Calculated properties

When Pt substituting for Ca (Pt(Ca)) in titanite-type CaGe2O5 (C2/c) (1/4 substitution) is calculated with HSE06, the theoretical widest gap in the density of states around EF is 2.535 eV and the theoretical HOMO-LUMO gap is 2.535 eV. When Te substituting for S (Te(S)) (next to 6 Pb) in Pb3Sn2S2Se3 (R3m) (1/8 substitution) is calculated with HISS, the theoretical widest gap in the density of states around EF is 0.549 eV and the theoretical HOMO-LUMO gap is 0.549 eV. When neutral H at an interstitial site (H(i)) in MnNiCl6 (P-31m) (simulation box of 24 atoms) is calculated with LC-ωPBE, the theoretical widest gap in the density of states around EF is 6.460 eV, the theoretical HOMO-LUMO gap is 6.460 eV, the net spin magnetic moment per cell is 16 Bohr magnetons and the largest atomic spin magnetic moment is 3.748 Bohr magnetons. When As substituting for Sb (As(Sb)) in InAlPSb (P2221) (1/8 substitution) is calculated with HISS, the theoretical widest gap in the density of states around EF is 1.258 eV and the theoretical HOMO-LUMO gap is 1.258 eV. When a neutral Al-site vacancy (V(Al)) in SrAl2As2 (R-3m) (simulation box of 35 atoms) is calculated with HSE06, the theoretical widest gap in the density of states around EF is 0.721 eV and the theoretical HOMO-LUMO gap is 0.000 eV. When a neutral Na antisite on the Cr site (Na(Cr)) in kosmochlor (NaCrSi2O6) (simulation box of 40 atoms) is calculated with r2SCAN (remark: doubtful), the theoretical widest gap in the density of states around EF is 1.978 eV. We ran TASK on Bi substituting for Pt (Bi(Pt)) (site 1 of 2) in TiPt3S8 (P-3m1) (1/12 substitution) and found that its theoretical widest gap in the density of states around EF is 0.275 eV and its theoretical HOMO-LUMO gap is 0.000 eV. When Sn6SiO8 (F-43m) is calculated with DD-r²SCANH, the theoretical widest gap in the density of states around EF is 2.810 eV and the theoretical HOMO-LUMO gap is 2.810 eV. We ran HSE06 on Cd4HgZnSe6 (P3m1) and found that its theoretical widest gap in the density of states around EF is 1.055 eV and its theoretical HOMO-LUMO gap is 1.055 eV. We ran HSE06 on a neutral Ag antisite on the S site (Ag(S)) (site 4 of 4) in AgS2 (Cc) (simulation box of 36 atoms) and found that its theoretical widest gap in the density of states around EF is 1.423 eV and its theoretical HOMO-LUMO gap is 0.000 eV. Experimentally, GaAs (F-43m) has a band gap of 1.42 eV (zincblende, 297 K, earlier measurement quoted from literature). We ran r²SCAN0 on gallium arsenide and found that its theoretical widest gap in the density of states around EF is 2.200 eV and its theoretical HOMO-LUMO gap is 2.200 eV. When ordered AlAs0.75Sb0.25 (Amm2) is calculated with LDA, the theoretical widest gap in the density of states around EF is 0.833 eV and the theoretical HOMO-LUMO gap is 0.833 eV. We ran B3LYP on Ga2AlN2P (Imm2) and found that its theoretical widest gap in the density of states around EF is 1.533 eV and its theoretical HOMO-LUMO gap is 1.533 eV. When ScGa3Al3N7 (Cm) is calculated with r²SCAN+rVV10, the theoretical widest gap in the density of states around EF is 3.224 eV and the theoretical HOMO-LUMO gap is 3.224 eV. When ZnAu2F8 (P21/c) is calculated with PBE0, the theoretical widest gap in the density of states around EF is 4.687 eV and the theoretical HOMO-LUMO gap is 4.687 eV. When silver zinc tin sulfide (I-42m) is calculated with DD-r²SCANH, the theoretical widest gap in the density of states around EF is 1.644 eV and the theoretical HOMO-LUMO gap is 1.644 eV. As measured, undoped In3PAs2 (alloy, F-43m) has a band gap of 0.7 eV (0 K, transmission edge and photoluminescence). We ran HSE06 on Ga substituting for In (Ga(In)) (site 4 of 6) in In3PAs2 (Pm) (1/12 substitution) and found that its theoretical widest gap in the density of states around EF is 0.686 eV and its theoretical HOMO-LUMO gap is 0.686 eV. In experiments on undoped YCuO2 (phase not stated), the optical gap is 3.5 eV. When As substituting for O (As(O)) in hexagonal delafossite YCuO2 (1/16 substitution) is calculated with HSE06, the theoretical widest gap in the density of states around EF is 1.634 eV, the theoretical HOMO-LUMO gap is 0.000 eV, the net spin magnetic moment per cell is 1 Bohr magnetons and the largest atomic spin magnetic moment is 0.243 Bohr magnetons. When Cd4Hg2S5Te (C222) is calculated with HSE06, the theoretical widest gap in the density of states around EF is 1.263 eV and the theoretical HOMO-LUMO gap is 1.263 eV. Experiment gives undoped Na2Ca2C3O9 (Amm2) an optical gap of 6.05 eV (powder, UV cutoff edge in diffuse reflectance). When Ge substituting for C (Ge(C)) (site 1 of 2) in shortite Na2Ca2C3O9 (1/6 substitution) is calculated with DD-RSH-CAM, the theoretical widest gap in the density of states around EF is 8.288 eV and the theoretical HOMO-LUMO gap is 8.288 eV. We ran r²SCAN0 on a neutral Mg antisite on the Zr site (Mg(Zr)) in Mg2ZrO4 (Fd-3m) (simulation box of 28 atoms) and found that its theoretical widest gap in the density of states around EF is 4.454 eV, its theoretical HOMO-LUMO gap is 1.766 eV, its net spin magnetic moment per cell is 2 Bohr magnetons and its largest atomic spin magnetic moment is 0.465 Bohr magnetons. When I substituting for Te (site 2 of 3) in WMo3Se5Te3 (Pm) (1 in 6) is calculated with HSE06+D3(BJ), the theoretical widest gap in the density of states around EF is 0.749 eV and the theoretical HOMO-LUMO gap is 0.000 eV. We ran WC on AgTeO3 (P21/m) and found that its theoretical widest gap in the density of states around EF is 1.216 eV and its theoretical HOMO-LUMO gap is 1.216 eV. When Lu substituting for W (Lu(W)) in wolframite-type zinc tungstate (1/4 substitution) is calculated with PBEsol, the theoretical widest gap in the density of states around EF is 2.759 eV and the theoretical HOMO-LUMO gap is 0.000 eV.